DFT results

[LDA (VWN)] bcc Fe in Im-3m: near-Fermi-level density of states (DOS, window half-width ≈ 0.2 eV) = 0.994 states/eV per atom, ⟨vF⟩ = 4.129 10⁵ m/s, spin polarization ratio near the Fermi energy = 40.91 %, maximum atom-resolved spin moment = 2.091 μB; vs observed: ordered moment = 2.2 μB (bcc, for Fe, 0 K, neutron diffraction)
[HSE06] SnSi2 in I-4m2, tetragonal, under biaxial strain of -1.6% in the (110) plane: calculated electronic band gap = 0.7 eV
[PBE] Pb3SiSe in P3m1, trigonal: near-Fermi-level density of states (DOS, window half-width ≈ 0.2 eV) = 0.355 states/eV per atom, G_Hill = 5.94 GPa, Hill-averaged Young's modulus = 16.19 GPa, stiffness matrix element C11 = 37.75 GPa, stiffness matrix element C12 = 17.73 GPa, stiffness matrix element C13 = 11.90 GPa
[PBE+D3(BJ)] MoWS4 in Pm, monoclinic, +1% biaxial strain in (001), no Poisson relaxation: ε(0) = 13
[PBEsol] GaIn3P4 in Pmmm, orthorhombic: density = 5.604 g/cm³, average nearest-neighbor distance = 2.701 angstrom, a = 3.787 angstrom, unit-cell edge length b = 3.805 angstrom, unit cell dimension c = 11.07 angstrom, Ga-site bond length averaged over the 8 nearest neighbours = 2.632 angstrom
[r2SCAN] Nb2Ta3N5 in Amm2, orthorhombic, under biaxial strain of +0.5% in the (001) plane: maximum distance from Nb to its first-shell neighbors = 2.253 angstrom, strain perpendicular to the (001) plane = -0.274 %
[PET-OMat-S (machine-learned potential)] ZrHf3C4 in R-3m, rhombohedral, uniaxially strained by -2.25% along [0001]: average volume per atom = 13 A^3/atom
[LDA] Pb3AsPO8 in R3m, rhombohedral, at 8 GPa: calculated direct band gap = 3.338 eV
[HSE06] TiRuSrBaO6 in P4/nmm, tetragonal: maximum atom-resolved spin moment = 1.128 μB
[r2SCAN] CoIr2Ru2 in R3m, rhombohedral, uniaxially strained by +4.5% along [0001]: near-Fermi-level density of states (DOS, window half-width ≈ 0.2 eV) = 0.975 states/eV per atom, spin polarization ratio near the Fermi energy = -12.70 %, maximum atom-resolved spin moment = 2.007 μB
[PBE] TiO2 in C2/c, monoclinic: calculated direct band gap = 3.260 eV; vs observed: TiO2 (anatase, I41/amd): smallest direct gap = 3.98 eV (experiment quoted from earlier work)
[WC] FeBiO3 in R3c, rhombohedral: net spin moment = 0.6 μB/atom; vs observed: FeBiO3 (perovskite): saturation moment per atom = 0.01 μB (in a saturating field, 5 K, weak ferromagnetism of canted antiferromagnet, epitaxial film, SQUID magnetometry)
[vdW-DF-cx] C15 CaAl2 in Fd-3m, at 0.5 GPa: average volume per atom = 21 A^3/atom; vs observed: CaAl2 (Fd-3m) at ambient pressure: volume = 21.49 Å³/atom (diffraction)
[mBJ] Pb2BiNaO6 in P4mm, tetragonal: hole effective mass mh* harmonically averaged over directions = 1.880 m_0
[PBEsol] ZrHfSr2O6 in P4/mmm, tetragonal, at 6 GPa: average volume per atom = 13 A^3/atom
[PBEsol] BiCdSbTe4, sheet: average nearest-neighbor distance = 2.991 angstrom, distance between the outermost atomic planes = 10.68 angstrom, a = 4.305 angstrom, Cd-site bond length averaged over the 6 nearest neighbours = 2.984 angstrom